DFT results

ordered Ga₀.₂₅Al₀.₇₅As₀.₇₅Sb₀.₂₅ (Cm)
functional: PBEsol
formation energy: -0.3 eV/atom

ZnGePAs (Cc)
functional: PBEsol
remark: doubtful
CBM effective mass: 0.06 m_0

Si₅Sn (I-4m2)
functional: PBEsol
remark: doubtful: the gap is so narrow that the bands may be inverted
reciprocal of the direction-averaged inverse hole effective mass: 0.183 m_0

Hf₃SnO₈ (P-43m)
functional: r2SCAN
volume: 11 Å³/atom

TeSeO₆ (Pnn2)
functional: MACE-MPA-0 (machine-learned potential)
modulus of rigidity (Hill average): 41.26 GPa
Young's modulus E in the Hill approximation: 105.7 GPa
highest zone-center phonon frequency of the computed cell: 655.8 cm⁻¹
alloy formation enthalpy from the Pnna parent compounds TeO₃ and SeO₃: 4.578 meV per atom
νH: 0.281
aggregate compressional wave velocity VP: 5.197 km/s

TaPtGa (F-43m), +2% uniaxial strain along [110], other dimensions held
functional: r2SCAN
nearest-neighbor distance averaged over all atoms: 2.614 Å
d_min(Pt–first shell): 2.614 Å
longest Pt bond length in the first coordination shell: 2.635 Å

Ba₃Lu₄O₉ (R-3)
functional: r2SCAN
CBM effective mass: 0.49 m_0

double perovskite LiLa₂NbO₆, -1% biaxial strain in the (001) plane
functional: r2SCAN
static k value: 32

wurtzite indium phosphide, -0.8% uniaxial strain along [11-20]
functional: Vashishta (force field)
volume: 26 Å³/atom
experiment: unstrained InP (F-43m): volume 25.27 Å³/atom (diffraction)

ordered Cd₀.₅Hg₀.₅SbAs (Pm)
functional: r2SCAN
computed band gap Eg: 0.0 eV

AuPt₂Zn (I-4m2)
functional: LDA
near-Fermi-level density of states (DOS, window half-width ≈ 0.2 eV): 0.532 states/eV per atom
⟨vF⟩: 4.588 10⁵ m/s

MnIn (P6/mmm), -2% uniaxial strain along [11-20]
functional: PBEsol
magnetic moment: 1.4 Bohr magnetons per atom

ordered Al₀.₂₅In₀.₂₅Ga₀.₅As₀.₇₅Sb₀.₂₅ (Amm2), +4.5% biaxial strain in the (001) plane
functional: PET-MAD-S 1.6 (machine-learned potential)
volume: 27 Å³/atom

RbSnAlF₆ (P1)
functional: r2SCAN
remark: doubtful
volume: 16 Å³/atom

CsC8 (P6/mmm)
functional: PBEsol
phonon-limited in-plane resistivity ρab at 300 K: 11.40 uOhm cm
300 K lattice-scattering resistivity along c: 282.2 uOhm cm
dimensionless electron–phonon coupling λel-ph: 0.432
electron MFP at 300 K: 14.48 nm

ordered La₂Se₂.₇₅S₀.₂₅ (Pm)
functional: LDA
remark: doubtful: it includes the strain energy of another functional's geometry
formation energy: -2.1 eV/atom

CaCdSi (F-43m), on the lattice of CaMgSi
functional: HSE12s
computed minimum vertical band gap: 1.254 eV

open-framework Si (Si24) (Cmcm), +0.5% biaxial strain in the (010) plane
functional: GFN1-xTB (tight binding)
strain energy per atom: 0.497 meV per atom
average of the two in-plane principal stresses (tension taken as positive): 0.662 GPa

SrGe₄Se₅ (Immm)
functional: OFR2
remark: doubtful: it includes the strain energy of another functional's geometry
formation energy: -0.5 eV/atom

ordered Hg₀.₅Mg₀.₅S₀.₂₅Te₀.₅Se₀.₂₅ (Amm2)
functional: r2SCAN
computed minimum vertical band gap: 0.788 eV

ordered Sn₀.₅Ge₀.₅ (P3m1), at 4.5 GPa
functional: LDA
lowest zone-centre optic mode frequency (negative when imaginary): 33.91 cm⁻¹

SC16 gallium arsenide, +2.25% biaxial strain in the (111) plane
functional: HISS
strain energy per atom: 11.21 meV per atom
average of the two in-plane principal stresses (tension taken as positive): 3.643 GPa

K2PdS2 (Cmc21)
functional: DD-RSH-CAM
computed minimum vertical band gap: 3.624 eV

TiPtRu₂ (P4/mmm)
functional: LDA
near-Fermi-level density of states (DOS, window half-width ≈ 0.2 eV): 0.999 states/eV per atom
⟨vF⟩: 4.192 10⁵ m/s